PBEsol gives N8Si3Ti3 (P-6, No. 174) (using the Ge3Si3N8 cell parameters) a mean NN distance of 1.762 angstrom and an average distance from the Ti site to its 4 nearest neighbors of 1.869 angstrom.
PBE gives Co9Ta2Ti (P-3m1, No. 164) a ΔHf of -0.24 eV per atom.
PBE predicts that Ga8ScTaTi4 (C2/m, No. 12) (uniaxial ε_[001] = -3%, ε⊥ = 0) has an electronic density of states near the Fermi level (within about 0.4 eV) of 0.657 states/eV per atom, an elastic strain energy of 10.10 meV per atom and a uniaxial normal stress (compression negative) of -6.323 GPa.
PBE gives Fe2Co3Ag3 (P4mm) (+2.4% uniaxial strain along [100]) a unit cell dimension c of 7.150 angstrom, a density of 9.090 g cm⁻³, a mean NN distance of 2.528 angstrom, a shortest Co–neighbor distance in the first coordination shell of 2.389 angstrom, a longest Co bond length in the first coordination shell of 2.797 angstrom and an average transverse strain of -0.918 %.
PBEsol gives BaCaTi2O6 (P4/mmm) an atomic volume of 11.9 Å^3/atom.
When CaMg2As2 (P-3m1) is measured, the volume is 23.26 Å³/atom (diffraction). PBE predicts that CaMg2As2 (P-3m1) has an atomic volume of 23.7 Å^3/atom.
LDA predicts that NiCo2Te4 (Fd-3m) has an atomic volume of 20.3 Å^3/atom.
r2SCAN predicts that Ca5O6Zn (P-6m2, No. 187) (under biaxial strain of +3% in the (0001) plane) has an εzz (z normal to the (0001) plane) of -1.497 %.
PBE gives S6SnSr2V (P-3m1, No. 164) (at a pressure of 3 GPa) an electronic density of states near the Fermi level (within about 0.2 eV) of 0.311 states/eV per atom, a spin polarization near EF of 92.59 % and a maximum local spin moment of 1.076 μ_B.
r2SCAN predicts that gamma-N4Sn3 (at a pressure of 6 GPa) has an atomic volume of 12.8 Å^3/atom.
PBE gives MoS2Se2Ta (P-6m2, No. 187) an electronic density of states near the Fermi level (within about 0.2 eV) of 0.451 states/eV per atom.
PBEsol predicts that HfO9Pb3Ti2 (Pmm2, No. 25) (remark: doubtful) has a hole eff. mass (directional harmonic avg.) of 0.502 m_e.
PW91 predicts that GeSi4C5 (R3m) has a hole eff. mass (directional harmonic avg.) of 0.598 m_e.
PET-MAD-S 1.6 (machine-learned potential) gives RhRu3 (P-6m2, No. 187) (under biaxial strain of -1% in the (0001) plane) an elastic strain energy of 4.817 meV per atom and an average of the two in-plane principal stresses (tension taken as positive) of -5.831 GPa.
PBE gives Th2Zn17-type Al2Fe15Sm2 (R-3m, No. 166) an atomic volume of 13.5 Å^3/atom.
PBEsol predicts that GaInS6Y2 (P-6m2, No. 187) (at a pressure of 6 GPa) has an atomic volume of 21.8 Å^3/atom.
LDA predicts that As2Ge2Te5 (P-3m1, No. 164) ((0001)-plane biaxial strain: -3%, cell clamped out of plane) has an elastic strain energy of 21.42 meV per atom and an average of the two in-plane principal stresses (tension taken as positive) of -4.002 GPa.
PBEsol gives Pb2LaTaO6 (C2/m) a hole eff. mass (directional harmonic avg.) of 0.819 m_e.
As measured, O2Ru (tetragonal, P42/mnm) has a formation enthalpy of -305 kJ/mol, or -1.054 eV/atom (298 K). PBE predicts that fluorite O2Ru has a ΔHf of -0.88 eV per atom.
GFN1-xTB (tight binding) gives S4WZr (I-4, No. 82) (remark: doubtful: it relaxed to a cell whose proportions differ from the given one's by over 8%) an atomic volume of 24.9 Å^3/atom.
PBE+D3(BJ) predicts that AsGa (P63/mmc, No. 194) has a density of states at the Fermi energy of 0.402 states/eV per atom, a mean carrier speed at the Fermi energy of 8.532 10⁵ m/s and a relative energy vs. the sphalerite-type polymorph of 285.5 meV per atom.
rev-vdW-DF2 predicts that Hf2Se4Te2Zr (P3m1, No. 156) has a ΔHf of -1.17 eV per atom.
PBEsol predicts that a sheet of HfSnS2Se2 (+1.6% biaxial strain in its plane) has a mean NN distance of 2.608 angstrom, a thickness d from the bottommost to the topmost atom of 3.171 angstrom, a shortest Hf–neighbor distance in the first coordination shell of 2.546 angstrom and a longest Hf bond length in the first coordination shell of 2.728 angstrom.
HSE06@PBE gives AlB2Ga3N6 (Cm, No. 8) (at a pressure of 2.5 GPa) a calculated direct gap Eg,dir of 2.943 eV.